Simulation summary

Task: estimate the MACE-MPA-0+D3(BJ) (machine-learned potential) result for thortveitite-type scandium digermanate ((100) plane strained biaxially by -1.5%) (remark: without LO-TO splitting).
Answer: ω_max(Γ) 951 cm^-1

Q: What does DFT-HSE06 give for Ga4V2Ti [I4/mmm]?
A: The elastic stiffness c33 is 279.1 GPa, the elastic stiffness c44 is 84.84 GPa, the Poisson's ratio from the Hill-averaged bulk and shear moduli is 0.230, the longitudinal wave speed c_L in a polycrystal is 6.289 km/s, the transverse sound velocity v_t of the polycrystalline aggregate is 3.723 km/s and the elastic-constant Debye temperature T_D is 502.0 K.

Task: estimate the vdW-DF-cx result for Ag3AuLa2 [Pmm2] (P = 4 GPa).
Answer: DOS within ~0.2 eV of E_F 0.920 states/eV per atom

Task: estimate the DFT-r2SCAN result for Cs2GeF2Cl4 [I4/mmm] (+3% biaxial strain in the (001) plane).
Answer: softest optical mode frequency at q = 0 (negative if unstable) -25.20 cm^-1, direction-averaged optical dielectric constant 2.385, direction-averaged n(0) 1.544 and birefringence (n_e − n_o) -0.058

Task: estimate the DFT-PBEsol result for BaBeSbH [P3m1].
Answer: volume per atom 20.5 Å^3/atom

Task: estimate the DFT-PBEsol result for GdOH [P4/nmm].
Answer: softest optical mode frequency at q = 0 (negative if unstable) 107.2 cm^-1

Q: What does DFT-HSE06 give for AlHf2N [Immm]?
A: The bulk modulus B is 159 GPa.

Task: estimate the DFT-r2SCAN result for Mo2TiTa3 [P4/mmm].
Answer: phonon-induced electrical resistivity parallel to the basal plane at room temperature 22.16 μΩ cm, phonon-limited resistivity along the c axis at room temperature 53.78 μΩ cm, λ_e-ph 0.919 and electronic mean free path at room temperature 3.430 nm

Q: What does optB88-vdW give for Sn2Ag2Ba [I4/mmm] (under biaxial strain of +1.5% in the (100) plane, other dimensions fixed)?
A: The DOS within ~0.2 eV of E_F is 0.395 states/eV per atom, the strain energy per atom is 4.315 meV per atom and the mean in-plane stress (negative in compression) is 1.496 GPa.

Q: What does vdW-DF3-opt2 give for VRu2Zn [P4/mmm] (at 16 GPa)?
A: The DOS within ~0.2 eV of E_F is 0.632 states/eV per atom and the Fermi-surface average of v_F is 3.696 10⁵ m/s.

Q: What does DFT-PBEsol give for Sn8Cu2PdIn [I4/mmm]?
A: The enthalpy of formation is -0.07 eV/atom.

Q: What does DFT-HSE06 give for SnCaAs2 [I-42d]?
A: The calculated lowest direct band-gap energy E_dir is 1.447 eV and the hole conductivity effective mass (directional harmonic mean) is 0.344 m₀.

Task: estimate the DFT-PBEsol result for ZnSc2SnN4 [I-4].
Answer: softest optical mode frequency at q = 0 (negative if unstable) 151.6 cm^-1, direction-averaged optical dielectric constant 6.798, direction-averaged n(0) 2.607 and birefringence (n_e − n_o) 0.003

Task: estimate the DFT-r2SCAN result for V2GaAlO8 [Cm] (remark: doubtful).
Answer: m_e* 2.27 m₀

Task: estimate the DFT-r2SCAN result for aluminium arsenate [I-4].
Answer: volume per atom 16.4 Å^3/atom
Measurements on AlAsO4 (P3121) find a volume of 13.63 Å³/atom (293 K, diffraction).

Task: estimate the DFT-HSE06 result for W2BaS6 [C2/m].
Answer: calculated bandgap 1.26 eV

Q: What does DFT-r2SCAN give for ZnCd3SeTe3 [Cm]?
A: The softest optical mode frequency at q = 0 (negative if unstable) is 30.63 cm^-1.

Task: estimate the DFT-HSE06 result for AuCu2La [P4/mmm].
Answer: softest optical mode frequency at q = 0 (negative if unstable) -85.63 cm^-1

Q: What does DFT-r2SCAN give for Ga2S2Te [I4_1md] (remark: doubtful: two programs disagree under PBEsol)?
A: The length of lattice vector c is 10.22 angstrom and the average nearest-neighbour interatomic distance is 2.349 angstrom.

Task: estimate the DFT-r2SCAN result for PdSeO4 [C2/c] (on the lattice of PdSO4) (remark: doubtful: it relaxed to a cell whose proportions differ from the given one's by over 8%).
Answer: calculated bandgap 1.72 eV

Task: estimate the DFT-r2SCAN result for LuRb2CsI6 [R3].
Answer: crystal density 3.855 g/cm³, average nearest-neighbour interatomic distance 3.205 angstrom, lattice parameter along the a axis 8.985 angstrom, length of lattice vector c 22.92 angstrom and mean bond length between the Lu site and its 6 nearest neighbours 2.996 angstrom

Q: What does SevenNet-l3i5 (machine-learned potential) give for NiAg2Cu3 [P2/m]?
A: The shear modulus (VRH average) is 35.65 GPa, the polycrystalline Young's modulus (Hill) is 97.75 GPa, the Poisson's ratio from the Hill-averaged bulk and shear moduli is 0.371, the longitudinal wave speed c_L in a polycrystal is 4.323 km/s, the transverse sound velocity v_t of the polycrystalline aggregate is 1.958 km/s and the elastic-constant Debye temperature T_D is 273.8 K.

Q: What does PET-OMat-S (machine-learned potential) give for ZrV5Sn2 [P-4m2]?
A: The elastic stiffness c44 is 20.42 GPa, the Poisson's ratio from the Hill-averaged bulk and shear moduli is 0.357, the longitudinal wave speed c_L in a polycrystal is 4.878 km/s, the transverse sound velocity v_t of the polycrystalline aggregate is 2.298 km/s and the elastic-constant Debye temperature T_D is 302.2 K.

Q: What does DFT-PBEsol give for Ba2Cs2AsSb [P4mm] (P = 2 GPa) (remark: without LO-TO splitting)?
A: The ω_max(Γ) is 136 cm^-1.